DFT results

TiGeO4 (I-4m2) by DFT (PBEsol) -> mean atomic volume 11.1 Å³/atom
NbTi₇C₄ (R3m, #160) by r2SCAN+SOC -> mean atomic volume 13.5 Å³/atom
Ba2Sr2O3 (Cmm2) by MACE-MPA-0+D3(BJ) (machine-learned potential) -> mean atomic volume 29.0 Å³/atom
GaAlY₆N₂ (Fm3̄m, #225) by DFT (r2SCAN) -> mean atomic volume 21.5 Å³/atom
Mg6TiNb2Pb3 (C2/m) by OFR2 -> mean atomic volume 20.0 Å³/atom
InScSr (P4/nmm, #129) by DFT (PBEsol) -> mean atomic volume 31.0 Å³/atom
Cs2PbF6 (P-3m1), at 6 GPa by vdW-DF3-opt2 -> mean atomic volume 16.8 Å³/atom
Zn₄HgSTe₄ (I4̄, #82) by PBE0-1/3 -> mean atomic volume 27.7 Å³/atom
GaInN₂ (R3̄m, #166), -0.8% biaxial strain in the (10-10) plane by DFT (r2SCAN) -> mean atomic volume 10.9 Å³/atom
PtLaAs (I4₁md, #109), +3% biaxial strain in the (110) plane by OFR2 -> mean atomic volume 22.9 Å³/atom
AlWO₄ (Cmmm, #65), -1% biaxial strain in the (001) plane by DFT (PBEsol) -> mean atomic volume 9.8 Å³/atom [experimental value: unstrained AlWO4 (C2/m): volume 9.78 Å³/atom (diffraction)]
La2CuAl3 (Cm) by r2SCAN+SOC -> mean atomic volume 22.7 Å³/atom
tetragonal Heusler FeRh₂Sb by hybrid DFT (HSE06) -> mean atomic volume 14.9 Å³/atom
chalcopyrite AlAgS₂ by DFT (LDA) -> mean atomic volume 20.3 Å³/atom [experimental value: volume 20.80 Å³/atom (diffraction)]
GaIn₅P₄Sb₂ (C222, #21), +0.5% uniaxial strain along [010] by DFT (r2SCAN) -> mean atomic volume 27.6 Å³/atom
InPd₂Zr (Fm3̄m, #225) by DFT (r2SCAN) -> mean atomic volume 17.8 Å³/atom
hcp Cd by DFT (r2SCAN) -> mean atomic volume 22.0 Å³/atom [experimental value: volume 21.59 Å³/atom (diffraction)]
Si₂GeSn (R3m, #160), at 2 GPa by OFR2 -> mean atomic volume 23.2 Å³/atom
Zn₂Sn₂AsBi₂Sb (P1, #1) by DFT (PBEsol) -> mean atomic volume 30.8 Å³/atom
Cu₂LiCsBr₄ (I222, #23) by vdW-DF3-opt1 -> mean atomic volume 29.7 Å³/atom
BiLi₄K₂Sb (Pmm2, #25), -0.75% uniaxial strain along [001] by DFT (PBEsol) -> mean atomic volume 27.5 Å³/atom
Sc2GaZr3N6 (C2/m) by DFT (r2SCAN) -> mean atomic volume 11.5 Å³/atom
ringwoodite (Mg₂SiO₄) by AM05 -> mean atomic volume 9.4 Å³/atom [experimental value: volume 9.36 Å³/atom (diffraction)]
CrTa (Pm3̄m, #221) by DFT (LDA) -> mean atomic volume 14.0 Å³/atom